| Compound | Symmetry | Case | Method | Remark | Average volume per atom [Å3/atom] | lab value |
|---|---|---|---|---|---|---|
| PtAg2Au3 | P4mm | - | DFT (LDA) | - | 16.1 | - |
| CoPbH3 | Cmcm | +1.2% biaxial strain in the (010) plane | r²SCAN+rVV10 | - | 11.3 | - |
| FeCo2 | C2/m, monoclinic | +0.75% uniaxial strain along [001] | DFT-PBEsol | - | 10.7 | - |
| AlGaP2 | P-4m2, tetragonal | -0.75% uniaxial strain along [110] | DFT-PBEsol | - | 20.2 | - |
| Sc3SnC | Pm-3m | - | DFT-PBEsol | - | 18.0 | - |
| Sn2SiGeO8 | Pmmm, orthorhombic | +0.5% biaxial strain in the (001) plane | rigid-ion Morse (force field) | - | 10.5 | - |
| LiYSe2 | R-3m, rhombohedral | - | DFT-PBEsol | - | 22.2 | - |
| LiCrS2 | P-3m1, trigonal | - | DFT-PBE | not the ground state | 16.0 | volume 15.57 Å³/atom (diffraction) |